Task: estimate the the study of a defect (r2SCAN+rVV10, against HSE06's band edges, with one trapped carrier's self-interaction removed) result for Tl on the Pb site (Tl_Pb) in Pb3CdI8 (space group P6_3mc).
Answer: ΔHf of the defect at EF = E_VBM + Eg/2 in its most favorable growth limit 0.79 eV

Q: What does r²SCAN give for CsRb2Cu3(AsO4)2 (space group R-3m)?
A: The enthalpy of formation is -1.40 eV per atom.

Q: What does r²SCAN give for Re2O5F (space group P4/mmm)?
A: The elastic shear modulus is 112 GPa and the Young's modulus of elasticity is 289 GPa.

Task: estimate the r²SCAN result for the Ga19Sn5SbO40 (110) surface (space group Cm).
Answer: surface energy γ 1.16 J m⁻²

Task: estimate the r²SCAN result for the MgNb2O4 (110) surface (space group Pnnm).
Answer: surface energy γ 1.82 J m⁻²

Q: What does r²SCAN give for Na7Mg8Au7HfSn3Sb2O28 (space group P1)?
A: The enthalpy of formation is -1.94 eV per atom.

Task: estimate the r²SCAN result for lithium tellurate (space group P4_122).
Answer: calculated smallest valence-to-conduction band separation at the same k-point 3.28 eV

Q: What does HSE06 give for tin(IV) oxide (space group Pbca)?
A: The cell volume per atom is 12.6 Å^3/atom.
Measurements on SnO2 (P42/mnm) find a volume of 11.92 Å³/atom (diffraction).

Q: What does r²SCAN give for antiperovskite Ni3ZnN?
A: The elastic shear modulus is 76 GPa and the Young's modulus of elasticity is 204 GPa.

Q: What does PBEsol give for a (21-31) slab of breithauptite (nickel monoantimonide) (spin polarisation off)?
A: The surface energy γ is 1.11 J m⁻².

Task: estimate the PBEsol result for TiMoC2 (space group R-3m).
Answer: net magnetic moment μ 0.00 μB per atom

Q: What does RPBE give for the RhPt4 (121) surface (space group I4/m) (slab: large)?
A: The hydrogen adsorption energy calculated with the RPBE functional is -0.37 eV, the oxygen adsorption energy calculated with the RPBE functional is 1.17 eV and the ΔE_H* − ΔE_O* (RPBE) is -1.54 eV.

Task: estimate the HSE06 result for Bi2O3 (space group Pa-3).
Answer: calculated smallest valence-to-conduction band separation at the same k-point 3.79 eV
Measurements on Bi2O3 (β, tetragonal, P-421c) find a band gap of 2.58 eV.

Q: What does r2SCAN+rVV10 give for HfZrSe4 (space group Pmc2_1)?
A: The net magnetic moment μ is 0.00 μB per atom.

Task: estimate the r²SCAN result for Pd4AgHg3 (space group Cmmm).
Answer: elastic shear modulus 39 GPa and Young's modulus of elasticity 107 GPa

Q: What does r²SCAN give for a dilute Re impurity in Zr7ReB16 (space group P6/mmm)?
A: The solution energy E_sol of the solute is 0.91 eV, the dopant solution energy at the solubility limit is 2.29 eV, the dopant relaxation volume is -6.5 Å³ and the vacancy–solute binding energy Eb is 1.13 eV.

Task: estimate the r²SCAN result for the Fe8Ga (301) surface (space group I4/mmm).
Answer: surface energy γ 2.26 J m⁻²

Q: What does r²SCAN give for Zn8FeGa3O9N3 (space group P1)?
A: The elastic shear modulus is 52 GPa and the Young's modulus of elasticity is 140 GPa.

Task: estimate the HSE06 result for GaAlO3 (space group C2/c).
Answer: calculated band gap Eg 4.94 eV
Experiment gives GaAlO3 (alloy, R-3c) a band gap of 6.45 eV (film, XPS energy-loss onset).

Q: What does r²SCAN give for the Rh3Cu2Al4 (001) surface (space group I4/mmm)?
A: The vacuum work function is 4.69 eV.

Q: What does HSE06 give for KSn6Ge24MoTe32 (space group R3m)?
A: The calculated band gap Eg is 0.34 eV.

Q: What does r2SCAN+rVV10 give for CuMgSi3N5 (space group Cc)?
A: The mass per unit volume is 3.96 g/cm3, the ΔE vs. competing phases is 147 meV per atom and the cohesive energy (E_coh) is 5.49 eV per atom.

Q: What does r²SCAN give for LiMgOF (space group P4/mmm)?
A: The bulk modulus K is 122 GPa.

Q: What does r²SCAN give for V4CoNi3Cu4 (space group P4mm)?
A: The mass per unit volume is 8.30 g/cm3, the ΔE vs. competing phases is 45 meV per atom, the cohesive energy (E_coh) is 4.50 eV per atom and the density of states at the Fermi level is 0.71 per eV per atom.

Q: What does r²SCAN give for alpha-strontium metasilicate (space group C2/c)?
A: The calculated band gap Eg is 5.33 eV.

Task: estimate the r²SCAN result for the Ca2Rh3Ir3B4 (100) surface (space group P2/m).
Answer: surface energy γ 2.24 J m⁻²

Task: estimate the r²SCAN result for the (100) surface of MgPt2Zn (space group I4/mmm).
Answer: vacuum work function 4.32 eV

Q: What does r²SCAN give for Zr4As2O13 (space group C2)?
A: The enthalpy of formation is -2.71 eV per atom.

Q: What does the tool for HSE06 with many-body dispersion give for Nb3Si2S6F6 (space group Cm) (scheme: MBD-FI, parts: layers)?
A: The exfoliation energy (HSE06, no vdW correction) is -1.0 meV/Å^2.

Task: estimate the a fit to the RPA's screening (on r2SCAN's bands) result for Ba3Cd2As2S2 (space group R-3m).
Answer: reciprocal screening length 1.20 Å⁻¹

Q: What does r²SCAN give for Rb3La2AuS4 (space group P2/m)?
A: The net magnetic moment μ is 0.00 μB per atom.

Task: estimate the r2SCAN+rVV10 result for Y4PoTe5 (space group Cm).
Answer: net magnetic moment μ 0.00 μB per atom